Calculated properties

When As4CaCo4Cs (#123) is calculated with r²SCAN, the incompressibility is 54 GPa.
We ran HSE06+D3 on Bi3Cl2NaO4 (#38) and found that its calculated minimum direct energy gap is 3.79 eV, its ρ is 7.43 g/cc and its decomposition energy (negative if stable) is -20 meV/atom. Experimentally, Bi3Cl2NaO4 (alloy, I4/mmm) has a band gap of 3.04 eV (UV-vis diffuse reflectance).
We ran r²SCAN+rVV10 on Be2Mn4Ni4P (#129) (remark: the magnetic order is undecided) and found that its magnetization M is 0.31 μB per atom.
When NaTa3BS4 (Pm) (no spin) is calculated with r²SCAN, the ρ is 7.03 g/cc, the E_coh per atom is 6.01 eV atom⁻¹ and the density of states at the Fermi level is 0.25 per eV per atom.
We ran r²SCAN on Ba2CrO6Os (#186) and found that its ρ is 7.57 g/cc, its decomposition energy (negative if stable) is -38 meV/atom and its E_coh per atom is 5.68 eV atom⁻¹.
We ran r²SCAN on AgBa2O6Ta (#225) and found that its E_f is -2.45 eV atom⁻¹.
We ran rev-vdW-DF2 on O3SbTl (#148) and found that its average volume per atom is 18.1 Å3/atom. In the lab, O3SbTl (P6322) shows a volume of 17.40 Å³/atom (diffraction).
When KCd2TlSn (P4/nmm) is calculated with r²SCAN, the magnetization M is 0.00 μB per atom.